InAlO3 in R32 was studied in SevenNet-l3i5 (machine-learned potential), where its GH equals 83.68 GPa, its aggregate Young's modulus Y (VRH) equals 218.8 GPa, its second-order elastic constant C11 equals 333.4 GPa, its second-order elastic constant C12 equals 165.8 GPa, its second-order elastic constant C13 equals 111.8 GPa and its second-order elastic constant C33 equals 277.1 GPa.
Within HSE06@PBE, Al2SbAs in R3m (-1.6% biaxial strain in the (0001) plane) is found to have a calculated Eg of 1.05 eV.
Within HSE06, 2H-SnS2 in P-3m1 is found to have a calculated minimum direct band gap of 2.674 eV. When SnS2 (P-3m1) is measured, the smallest direct gap is 2.88 eV (CdI2 type, single crystal, forbidden direct transitions, optical absorption).
Within r²SCAN, Ta2CrMoP4 in P3m1, No. 156 is found to have a V/N of 14.6 A^3/atom.
Sn2SSe3 in P3m1 was studied in PBEsol+D3(BJ) (remark: doubtful: it relaxed to a cell whose proportions differ from the given one's by over 8%), where its formation energy per atom equals -0.46 eV per atom.
Within mBJ, ordered GeZr0.5Ti0.5O3 in P4/mmm, No. 123 is found to have a conduction-band effective mass of 0.34 m₀.
tetragonal HfO2 (-1% isotropic strain within the (001) plane) was studied in PBEsol, where its strain perpendicular to the (001) plane equals 0.450 %.
ZnIn2S4 in Fmm2, No. 42 was studied in PET-OMat-S (machine-learned potential), where its V/N equals 25.0 A^3/atom. As measured, ZnIn2S4 (R3m) has a volume of 22.90 Å³/atom (diffraction).